Calculated properties

| formula | symmetry | system | expt. | theory | remark | result |
|---|---|---|---|---|---|---|
| Cu | Fm-3m | (111) surface, 12.6 Å film | bulk Cu (Fm-3m): band gap 0 eV (a metal, no gap) | rSCAN | - | computed band gap 0.00 eV |
| B2 CdAg (110) surface | - | t_film = 7.0 Å | - | PW91 | doubtful | density of electronic states g(E) within roughly 0.2 eV on either side of the Fermi level 0.359 states/eV per atom |
| C54 TiSi2 (010) surface | Fddd, orthorhombic | t_film = 10.3 Å | TiSi2 (Fddd): work function 3.95 eV | DFT-PBEsol | - | workfunction 4.68 eV |
| antifluorite Na2Se | Fm-3m | (110) surface, 9.7 Å film | - | DFT-PBE | - | computed lowest direct band-gap energy E_dir 2.074 eV |
| Sn4S7Se | R3m | neutral Sn vacancy (next to 6 S), 24-atom cell | - | DFT-PBEsol | - | avg. 1NN radial relaxation around the defect (+ outward, − inward) -0.290 Å; maximum change in position of a host atom 0.804 Å |
| PdAu | P-6m2 | (11-20) surface, 8.4 Å film | - | DFT-PBEsol | - | mean nearest-neighbour (NN) spacing 2.689 Å; extent of the slab's atomic coordinates along the surface normal 6.931 Å; shortest interatomic contact 2.629 Å |
| baddeleyite TiO2 (001) surface | - | t_film = 7.5 Å | bulk TiO2 (phase not stated): band gap 3.0 eV (bulk) | HSE06+D3(BJ)-ATM | - | computed band gap 4.44 eV |
| In4SeS3 | Pm | I substituting for S (site 1 of 3), 1 in 12 | - | PBE+D4 | doubtful: it includes the strain energy of another functional's geometry | substitution energy 0.64 eV |
| Cr | - | (111) film, about 7 Å thick, with V for the outermost Cr | - | DFT (LDA) | - | workfunction 4.04 eV |
| SnHfGe2O8 | P2/m, monoclinic | - | - | DFT-PBEsol | - | electron band mass 0.26 mₑ |
| CsCl-type RuTi | - | - | - | DFT-r2SCAN | - | density of electronic states g(E) within roughly 0.2 eV on either side of the Fermi level 0.233 states/eV per atom; average Fermi velocity 6.861 10⁵ m/s |
| Cr2SbTe (11-20) surface | P-6m2, hexagonal | t_film = 6.0 Å | - | DFT-r2SCAN | - | total magnetic moment per atom 1.76 μ_B/atom |
| GeBiSbTe4 | R3m, rhombohedral | 2D slab, number of layers: 1 | - | rev-vdW-DF2 | doubtful | electron affinity χ 4.99 eV |
| Cu2Sb-type AlMnGe | P4/nmm, tetragonal | Ge-site Si (Si_Ge), with 12.5% silicon | - | DFT (LDA) | - | density of electronic states g(E) within roughly 0.4 eV on either side of the Fermi level 0.591 states/eV per atom; spin polarization near E_F -28.48 %; net magnetic moment of the simulation cell (spin only) 15.87 Bohr magnetons; highest spin moment of any atom 2.092 Bohr magnetons |
| Na2CuO2 | Immm | (010) surface, 6.8 Å film | - | DFT-r2SCAN | doubtful | workfunction 3.25 eV |
| corundum V2O3 | R-3c | (0001) surface, 4.7 Å film | V2O3 (R-3c): work function 4.9 eV (photoemission spectroscopy) | DFT (LDA) | - | workfunction 3.35 eV |